{"formula": "trigonal CdHgSSe", "sg": "P3m1", "xc": "WC", "elastic constant C44 [GPa]": 10.64, "ν_H": 0.401, "longitudinal wave speed c_L in a polycrystal [km/s]": 3.398, "v_t (polycrystal) [km/s]": 1.384, "elastic-constant Debye temperature T_D [K]": 155.5}
{"formula": "rock salt sodium fluoride", "sg": "Fm-3m", "case": "+1% uniaxial deformation along [111]", "xc": "GGA-PBEsol", "energy relative to the unstrained structure [meV/atom]": 0.247, "uniaxial normal stress (compression negative) [GPa]": 0.680}
{"formula": "hexagonal ScAuGe", "sg": "P63mc", "case": "-4.5% biaxial strain parallel to (0001), zero out-of-plane strain", "xc": "GGA-PBEsol", "calculated electronic band gap [eV]": 0.00}
{"formula": "cubic rubidium sulfide", "xc": "r²SCAN", "effective mass of electrons [m_e]": 0.36}
{"formula": "cubic LaPb3", "sg": "Pm-3m", "xc": "GGA-PBEsol", "bulk modulus [GPa]": 55}
{"formula": "tetragonal Sr2ZnAs2", "sg": "I4/mmm", "xc": "PET-MAD-S 1.6 (machine-learned potential)", "heat of formation [eV atom⁻¹]": -1.06}
{"formula": "trigonal Cs2PdC2", "sg": "P-3m1", "xc": "GGA-PBEsol", "remark": "doubtful", "direction-averaged CLTE at room temperature [ppm/K]": 21.03, "macroscopic Grüneisen parameter at room temperature": 1.263}
{"formula": "zinc blende cadmium sulfide", "case": "(001)-plane biaxial strain: -1.2%", "xc": "GGA-PBEsol", "atomic volume [Å3/atom]": 24.7, "experimental value": "unstrained CdS (F-43m): volume 24.81 Å³/atom (diffraction)"}
{"formula": "alpha-molybdenum diboride", "sg": "P6/mmm", "xc": "GGA-PBEsol", "elastic-constant Debye temperature T_D [K]": 774.8, "experimental value": "MoB2 (phase not stated): Debye temperature 534 K (calorimetric, low-temperature heat capacity)"}
{"formula": "α-sodium cobalt oxide", "xc": "GGA-PBE", "effective mass of electrons [m_e]": 1.11}
{"formula": "β-LiAl", "sg": "Fd-3m", "case": "at 5 GPa", "xc": "GGA-PBEsol", "cell parameter a [Å]": 6.143, "density [g/cm³]": 1.944, "average nearest-neighbor distance [Å]": 2.660, "shortest Al–X distance (X in the first shell) [Å]": 2.660, "maximum first-shell bond length around aluminum [Å]": 2.660, "ΔV/V [%]": -8.165, "experimental value": "LiAl (δ, cubic, Fd-3m) at ambient pressure: density 1.725 g/cm³; LiAl (δ, cubic, Fd-3m) at ambient pressure: a = 6.37 Å"}
{"formula": "trigonal KTiS2", "sg": "P-3m1", "xc": "GGA-PBEsol", "bulk modulus [GPa]": 62}
{"formula": "HfSiC2", "sg": "R3m", "case": "-2% uniaxial strain along [0001]", "xc": "r²SCAN", "strain averaged over the two transverse directions [%]": 0.528}
{"formula": "tetragonal GaB2As2Sb", "sg": "I-4m2", "xc": "GGA-PBEsol", "atomic volume [Å3/atom]": 17.9}
{"formula": "hexagonal ruthenium monosilicide", "sg": "P63/mmc", "xc": "GGA-PBEsol", "remark": "without LO-TO splitting", "highest-frequency Γ mode without LO–TO splitting [cm-1]": 393}
{"formula": "cubic Cd3HgTe4", "sg": "P-43m", "xc": "GGA-PBEsol", "v_t (polycrystal) [km/s]": 1.478, "elastic-constant Debye temperature T_D [K]": 152.3}
{"formula": "trigonal NiAl2", "sg": "P-3m1", "xc": "r²SCAN", "density of states within about 0.2 eV of the Fermi energy [states/eV per atom]": 0.375, "mean carrier speed at the Fermi energy [10⁵ m/s]": 6.242}
{"formula": "AlBNP", "sg": "R3m", "xc": "HSE06@PBE", "calculated lowest direct band-gap energy E_dir [eV]": 2.513}
{"formula": "Au4BiPb", "sg": "F-43m", "xc": "GGA-PBEsol", "density of states within about 0.4 eV of the Fermi energy [states/eV per atom]": 0.321, "VRH shear modulus G [GPa]": 23.28, "VRH Young's modulus [GPa]": 65.41, "Γ-point frequency of the computational cell's topmost phonon branch [cm-1]": 186.5, "formation energy referenced to the Fd-3m phases of Au2Pb and Au2Bi [meV/atom]": -3.848, "ν_H": 0.405}
{"formula": "HGaO2", "sg": "Pnnm", "case": "on the lattice of HAlO2", "xc": "GGA-PBE", "effective mass of electrons [m_e]": 0.34}
{"formula": "cubic Zn4SeS3", "sg": "P-43m", "xc": "GGA-PBEsol", "atomic volume [Å3/atom]": 20.0}
{"formula": "hexagonal LiGaAs", "sg": "P63/mmc", "xc": "GGA-PBEsol", "density [g/cm³]": 4.979, "average nearest-neighbor distance [Å]": 2.690, "cell parameter a [Å]": 4.581, "c [Å]": 5.564, "mean distance d_avg of the 7 nearest atoms from the As site [Å]": 2.782}
{"formula": "brucite MgH2O2", "sg": "P-3m1", "xc": "PBE+D3(BJ)", "atomic volume [Å3/atom]": 8.0, "experimental value": "volume 8.20 Å³/atom (diffraction)"}
{"formula": "tetragonal ScInN2", "sg": "P-4m2", "case": "+1% biaxial strain parallel to (001), zero out-of-plane strain", "xc": "PET-MAD-S 1.6 (machine-learned potential)", "energy relative to the unstrained structure [meV/atom]": 2.694, "mean biaxial stress (tension positive) [GPa]": 2.798}